First-principles data

LDA predicts that C20H10Cl8O4 (P-1) has a V/N of 11.8 Å3/atom.

r2SCAN+rVV10 predicts that Al4 Co1 Cu2 (C2/m) has a V/N of 13.1 Å3/atom.

r²SCAN predicts that Co2 Cr1 Mn1 Zr2 (Cmcm) (+1.5% (100) biaxial strain) (remark: doubtful: it relaxed to a cell whose proportions differ from the given one's by over 8%) has a V/N of 15.5 Å3/atom.

MACE-MPA-0 (machine-learned potential) predicts that tetragonal SrZrO3 has a V/N of 14.4 Å3/atom. As measured, SrZrO3 (Pnma) has a volume of 13.79 Å³/atom (diffraction).